1. Au3CdSn in P3m1, +2.4% shear strain between [11-20] and [0001]: AM05 DOS within ~0.2 eV of EF 0.288 states/eV per atom
2. CaGa2 in I41/amd, no. 141: LDA mean atomic volume 21.2 A^3/atom
3. Pd2PtCo3O6 in C2/m, at 10 GPa: GGA-PBE mean atomic volume 10.1 A^3/atom
4. Sc2Ni2In in P4/mbm: GGA-PBE unit-cell parameter a 7.210 angstrom, lattice constant c 3.304 angstrom [expt.: a = 7.168, c = 3.332 Å (X-ray powder diffraction)]